Computed values

Calculations on β-tungsten oxide (W₁₀O₂₉) with BEEF-vdW yield a lattice parameter along the a axis of 12.280 Å, a b of 3.801 Å, a lattice constant c of 23.919 Å and a beta of 94.97 deg. Measurements on it find a = 12.08, b = 3.782, c = 23.62 Å (polycrystal, powder X-ray diffraction, on the paper's own axes).
With optB88-vdW, we obtain for fcc Al a lattice parameter along the a axis of 4.054 Å. Experimentally, it has a = 4.05 Å (pure aluminum).
With PBE, we obtain for Ti3SiC2 (space group P63/mmc) a lattice parameter along the a axis of 3.073 Å and a lattice constant c of 17.724 Å. Experimentally, it has a = 3.068, c = 17.67 Å (Ti3SiC2 type).
With PBE, we obtain for YNi2B2C (space group I4/mmm) a lattice parameter along the a axis of 3.541 Å and a lattice constant c of 10.426 Å. Measurements on YNi2B2C (I4/mmm) find a = 3.53, c = 10.57 Å (body-centered tetragonal, single crystal, x-ray diffraction).
With PBE0, we obtain for β-AgI a lattice parameter along the a axis of 4.681 Å and a lattice constant c of 7.637 Å. In experiments on AgI (P63mc), a = 4.592, c = 7.51 Å (wurtzite).
With PBE+D3, we obtain for Bi₂MnTe₄ (space group R-3m, No. 166) (remark: D3 may have made this false) a lattice parameter along the a axis of 4.277 Å and a lattice constant c of 40.335 Å. Experimentally, Bi2MnTe4 (R-3m) has a = 4.334, c = 40.91 Å (diffraction).
Calculations on ErBiW2O9 (space group Pnma) with r2SCAN0 yield a lattice parameter along the a axis of 31.668 Å, a b of 5.593 Å and a lattice constant c of 3.920 Å. In experiments on it, a = 32.112, b = 5.64, c = 3.958 Å (293 K, diffraction, on the paper's own axes).
With rev-vdW-DF2, we obtain for CoCO3 (space group R-3c) a lattice parameter along the a axis of 4.659 Å and a lattice constant c of 14.777 Å. Experimentally, it has a = 4.658, c = 14.958 Å (calcite type (cobalticalcite), 299 K, X-ray diffraction).
With PBE, we obtain for CdSiP₂ (space group I-42d, No. 122) a lattice parameter along the a axis of 5.720 Å and a lattice constant c of 10.588 Å. Measurements on CdSiP2 (I-42d) find a = 5.678, c = 10.431 Å (chalcopyrite, 298 K).
With revPBE+D3, we obtain for LuNiSi₃ (space group Cmmm, No. 65) a lattice parameter along the a axis of 3.826 Å, a b of 20.669 Å and a lattice constant c of 3.809 Å.
Calculations on Tl₆SI₄ (space group P4/mnc, No. 128) with OFR2 yield a lattice parameter along the a axis of 9.110 Å and a lattice constant c of 9.612 Å. Experimentally, Tl6SI4 (P4/mnc) has a = 9.176, c = 9.588 Å (293 K, diffraction).
With r2SCANh, we obtain for L12 CoPt₃ a lattice parameter along the a axis of 3.873 Å. When CoPt3 (Pm-3m) is measured, a = 3.831 Å (ordered Cu3Au type).
With PBEsol, we obtain for Ni2VGa (space group Fm-3m) a lattice parameter along the a axis of 5.723 Å. Experimentally, it has a = 5.806 Å (diffraction).
With optB88-vdW, we obtain for theta-CuAl2 (space group I4/mcm) a lattice parameter along the a axis of 6.088 Å and a lattice constant c of 4.845 Å. As measured, CuAl2 (I4/mcm) has a = 6.066, c = 4.874 Å (θ (tetragonal)).
Calculations on Nd₄InSbS₉ (space group P4₃2₁2, No. 96) with rVV10 yield a lattice parameter along the a axis of 10.242 Å and a lattice constant c of 28.272 Å. Measurements on it find a = 10.072, c = 27.829 Å (293 K, diffraction).
With revPBE, we obtain for cubic Laves phase LaRu₂ a lattice parameter along the a axis of 7.751 Å. Experiment gives LaRu2 (Fd-3m) a = 7.71 Å (diffraction).
Calculations on NaBaP₃O₉ (space group P2₁2₁2₁, No. 19) with BEEF-vdW yield a lattice parameter along the a axis of 5.861 Å, a b of 11.303 Å and a lattice constant c of 12.487 Å. Measurements on it find a = 5.785, b = 11.055, c = 12.278 Å (diffraction, on the paper's own axes).
With r2SCAN+rVV10, we obtain for HfAg (space group P4/nmm, No. 129) a lattice parameter along the a axis of 3.410 Å and a lattice constant c of 6.555 Å.
Calculations on LaB₄ (space group P4/mbm, No. 127) with PBEsol yield a lattice parameter along the a axis of 7.265 Å and a lattice constant c of 4.152 Å. In the lab, it shows a = 7.325, c = 4.181 Å (UB4 type, single crystal, 293 K, X-ray diffraction).
With PBEsol, we obtain for NaBa₂Cu₃S₅ (space group C2/m, No. 12) a lattice parameter along the a axis of 16.313 Å, a b of 5.456 Å, a lattice constant c of 10.246 Å and a beta of 98.48 deg.
Calculations on HoPt₃ (space group Pm-3m, No. 221) with vdW-DF2 yield a lattice parameter along the a axis of 4.250 Å. In the lab, it shows a = 4.064 Å (diffraction).
With LDA, we obtain for rhombohedral BiFeO3 (space group R3c) a lattice parameter along the a axis of 5.482 Å and a lattice constant c of 13.350 Å. Experimentally, BiFeO3 (R3c) has a = 5.581, c = 13.876 Å (rhombohedral perovskite, 298 K).
Calculations on C15 ZrFe₂ with RPBE yield a lattice parameter along the a axis of 7.102 Å. When ZrFe2 (Fd-3m) is measured, a = 7.06 Å.
With LAK, we obtain for FeCr₂O₄ (space group Fd-3m, No. 227) a lattice parameter along the a axis of 8.449 Å. Experiment gives it a = 8.361 Å (spinel).